Computed values

* rhombohedral V6Au (R-3), (10-10) surface plane, film thickness 16.1 Å: r²SCAN+D3(BJ)-ATM+SOC computed band gap 0.00 eV
* Na2In2SiS6 (Cc), neutral Na vacancy (5-fold site), 44-atom cell, from the pure elements: r²SCAN formation energy 3.99 eV
* Mg4CuGa (I422), Ag substituting for Mg, 1 in 16: SevenNet-l3i5 (machine-learned potential) substitution energy -0.09 eV
* hexagonal NbC2 (P63/mmc): HSE06 volume 9.0 Å³ per atom
* monoclinic HfLi4Hg (C2/m): BEEF-vdW (remark: doubtful: it relaxed to a cell whose proportions differ from the given one's by over 8%) formation energy 0.13 eV per atom
* Ca4CdAg3 (Im-3m): PET-OMat-S (machine-learned potential) bulk modulus 34 GPa
* B2 LiTl, (110) surface plane, film thickness 12.1 Å: mBEEF (remark: doubtful) density of states within about 0.2 eV of the Fermi level 0.356 states/eV per atom
* ThPdPb (F-43m): optB88-vdW computed widest gap near the Fermi level 0.215 eV, computed gap between filled and empty levels 0.215 eV
* tetragonal PtAuAl4 (P4/mmm): AM05 density of states within about 0.4 eV of the Fermi level 0.358 states/eV per atom
* cubic Hf6In2S (Fm-3m), (111) surface plane, film thickness 5.3 Å: PBEsol work function 4.22 eV
* Eu2IrPt3 (R-3m): PBEsol density 16.19 g/cm³, mean distance to the nearest neighbour 2.847 Å, lattice constant a 5.386 Å, lattice constant c 13.25 Å, mean distance from Pt to its 6 nearest neighbours 2.695 Å, mean distance from Ir to its 6 nearest neighbours 2.700 Å
* Sc7Rh2Se2 (Imm2), (010) surface, 21.0 Å film: r²SCAN surface energy 1.85 J/m²
* triclinic GaAlSTeSe (P1): r²SCAN bulk modulus 31 GPa
* tetragonal CsKTaBr4I2 (I-4m2): PET-MAD-S 1.6 (machine-learned potential) volume 36.6 Å³ per atom
* rhombohedral Sc6BiO12 (R-3), (10-11) surface plane, film thickness 11.9 Å: HSE06 density of states within about 0.2 eV of the Fermi level 0.247 states/eV per atom
* orthorhombic Y2Pt5Cu5 (Pmmm), neutral V(Pt) (next to 4 Cu, 5 Pt and 3 Y), simulation box of 24 atoms: PBEsol density of states within about 0.4 eV of the Fermi level 0.389 states/eV per atom
* Mg6SSe5 (C2/m), (010) surface, 5.7 Å film: PBEsol ionization potential 4.59 eV
* FeCo8Ni3 (P-31m), (10-10) surface, 7.4 Å film: HSE06 (remark: doubtful: it includes the strain energy of another functional's geometry) surface energy 1.86 J/m²
* orthorhombic SrPtCuAl5 (Imm2), (010) surface plane, film thickness 10.9 Å: r²SCAN+D3(BJ)-ATM+SOC work function 3.94 eV
* cubic RuPdAs (F-43m), (110) surface plane, film thickness 8.1 Å: LDA work function 4.97 eV
* Tl2PtCl5Br (I4mm), neutral Br vacancy, 36-atom cell: DD-r²SCANH computed widest gap near the Fermi level 3.279 eV, computed gap between filled and empty levels 3.279 eV, net spin moment of the cell 1 μB, largest spin moment on one atom 0.567 μB
* tetragonal AlN (P42/mnm): PET-OMat-S (machine-learned potential) volume 11.1 Å³ per atom [experiment: AlN (P63mc): volume 10.43 Å³/atom (diffraction)]
* rhombohedral NaBa3SrTa3O12 (R-3m): B3PW91 computed band gap 4.89 eV
* tetragonal Al (I4/mmm), (110) surface plane, film thickness 10.0 Å: PET-OMAD-S (machine-learned potential) (remark: doubtful) surface energy 1.07 J/m² [experiment: Al (Fm-3m): mean surface energy 1.14 J/m² (in ultra high vacuum or helium)]
* Mg4ScRh5 (P4/mmm), (110) surface, 4.4 Å film: HSE06 work function 3.87 eV
* Sn2SiGe2 (P1), neutral Sn interstitial, 30-atom cell, from the pure elements: PBEsol formation energy 2.27 eV
* trigonal ordered Cd0.875Hg0.125S (P3m1): HSE06 computed widest gap near the Fermi level 1.680 eV, computed gap between filled and empty levels 1.680 eV
* CaAl4 (I4/mmm): AM05 density of states within about 0.4 eV of the Fermi level 0.350 states/eV per atom
* tetragonal Y2CoAg (P4/mmm), (110) surface plane, film thickness 4.7 Å: LDA+SOC work function 3.06 eV
* orthorhombic Cs4Ba2Cl4IBr3 (Amm2): MACE-MPA-0 (machine-learned potential) volume 48.5 Å³ per atom
* rhombohedral K2Na2HgAs2 (R-3m), (11-20) surface plane, film thickness 13.3 Å: WC computed smallest direct gap 0.431 eV
* Ba6Ni5O15 (R32), Al substituting for Ni (site 3 of 3), 1 in 5: HSE06 (remark: doubtful) computed widest gap near the Fermi level 2.044 eV